DFT results

| formula | space group | expt. | method | result |
|---|---|---|---|---|
| RbMg4P3 | R-3m | - | HSE06 hybrid DFT | computed direct gap Eg^dir 2.11 eV |
| Fe₄O₅ | Cmcm | - | r2SCAN+U | computed direct gap Eg^dir 0.96 eV |
| rock-salt BaO | Fm-3m | smallest direct gap = 3.98 eV (NaCl type, single crystal, 2 K, direct gap at X point), band gap = 4.0 eV (rocksalt), density = 6.001 g/cm³ (rock salt, 296 K, X-ray density) | r2SCANh | computed direct gap Eg^dir 3.11 eV; computed Eg (with SOC) 3.07 eV; D_calc 6.01 g/cm3; formation energy with respect to competing phases -520 meV/atom |
| Si₂BP | I4̄2d | - | HSE06 hybrid DFT | computed direct gap Eg^dir 0.94 eV; D_calc 2.69 g/cm3; formation energy with respect to competing phases 48 meV/atom |
| In4Se3 | Pnnm | band gap = 0.65 eV | r2SCAN meta-GGA | computed direct gap Eg^dir 0.49 eV |
| KSbS2 | C2/c | band gap = 1.67 eV (polycrystal, 300 K, database entry flagged as not calculated) | HSE06 hybrid DFT | computed direct gap Eg^dir 2.25 eV; computed Eg (with SOC) 2.13 eV |
| MgIn₂GeN₄ | I4̄2m | - | HSE06 hybrid DFT | computed direct gap Eg^dir 1.99 eV; computed Eg (with SOC) 1.98 eV; D_calc 5.88 g/cm3; formation energy with respect to competing phases 79 meV/atom |
| MgBeSn₂P₄ | I4̄ | - | HSE06 hybrid DFT | computed direct gap Eg^dir 1.95 eV |
| BaPdS₂ | Cmcm | - | HSE06 hybrid DFT | computed direct gap Eg^dir 1.50 eV; D_calc 4.93 g/cm3; formation energy with respect to competing phases -4 meV/atom |
| Ag3AuS2 | R-3m | - | HSE06 hybrid DFT | computed direct gap Eg^dir 2.70 eV |
| BaZnAsF | P4/nmm | - | HSE06 hybrid DFT | computed direct gap Eg^dir 1.02 eV; D_calc 5.69 g/cm3; formation energy with respect to competing phases -19 meV/atom |
| K2TeOF4 | Cmcm | - | HSE06 hybrid DFT | computed direct gap Eg^dir 6.55 eV |
| Cu₂ZnSnTe₃Se | Cm | - | HSE06 hybrid DFT | computed direct gap Eg^dir 0.51 eV; computed Eg (with SOC) 0.24 eV |
| LiAlSi | F4̄3m | - | HSE06 hybrid DFT | computed direct gap Eg^dir 2.29 eV |
| Ag₂SnCl₆ | Pnnm | - | HSE06 hybrid DFT | computed direct gap Eg^dir 2.85 eV; D_calc 3.70 g/cm3; formation energy with respect to competing phases 9 meV/atom |
| chalcopyrite lithium indium ditelluride | - | band gap = 1.46 eV (chalcopyrite) | HSE06 hybrid DFT | computed direct gap Eg^dir 2.32 eV |
| Zn₂GeS₄ | I4̄ | - | HSE06 hybrid DFT | computed direct gap Eg^dir 3.10 eV |
| ZnMnTeO₆ | P3̄1c | - | r2SCAN+U | computed direct gap Eg^dir 2.55 eV |
| In3AlSb4 | P-43m | - | HSE06 hybrid DFT | computed direct gap Eg^dir 0.85 eV |
| K₄ZnF₆ | R3̄c | - | HSE06 hybrid DFT | computed direct gap Eg^dir 7.39 eV |
| Ag₂HgSiSe₃S | Cm | - | HSE06 hybrid DFT | computed direct gap Eg^dir 1.28 eV |
| pyrite-type magnesium ditelluride | - | - | HSE06 hybrid DFT | computed direct gap Eg^dir 1.83 eV |
| B1 barium monotelluride | - | - | HSE06 hybrid DFT | computed direct gap Eg^dir 2.76 eV |
| rhombohedral C60 polymer (carbon) | R3̄m | C (diamond, Fd-3m): smallest direct gap = 7.3 eV | HSE06 hybrid DFT | computed direct gap Eg^dir 1.45 eV |
| scheelite-type lanthanum orthoarsenate | - | - | r2SCANh | computed direct gap Eg^dir 6.10 eV; computed Eg (with SOC) 6.09 eV; D_calc 5.80 g/cm3; formation energy with respect to competing phases 6 meV/atom |
| AlSiTe | R3̄m | - | HSE06 hybrid DFT | computed direct gap Eg^dir 1.98 eV |
| Hg3BeSe4 | I-42m | - | HSE06 hybrid DFT | computed direct gap Eg^dir 0.76 eV; computed Eg (with SOC) 0.64 eV; D_calc 7.49 g/cm3; formation energy with respect to competing phases 29 meV/atom |
| PbCuAsS₃ | Pmn2₁ | band gap = 1.33 eV (295 K) | HSE06 hybrid DFT | computed direct gap Eg^dir 1.68 eV; computed Eg (with SOC) 1.24 eV |
| Cs₂InAlF₆ | Fm3̄m | - | HSE06 hybrid DFT | computed direct gap Eg^dir 5.79 eV; D_calc 4.60 g/cm3; formation energy with respect to competing phases 45 meV/atom |
| BiInS₃ | Pnma | BiInS3 (Pnma): band gap = 1.3 eV (film, 500 nm, optical absorption) | HSE06 hybrid DFT | computed direct gap Eg^dir 2.41 eV |
| CuNbO₃ | C2/m | smallest direct gap = 2.09 eV (powder, diffuse reflectance) | r2SCAN+U+rVV10 | computed direct gap Eg^dir 1.76 eV |
| Bi₂FeS₄ | Pnma | - | HSE06 hybrid DFT | computed direct gap Eg^dir 2.00 eV; computed Eg (with SOC) 1.70 eV |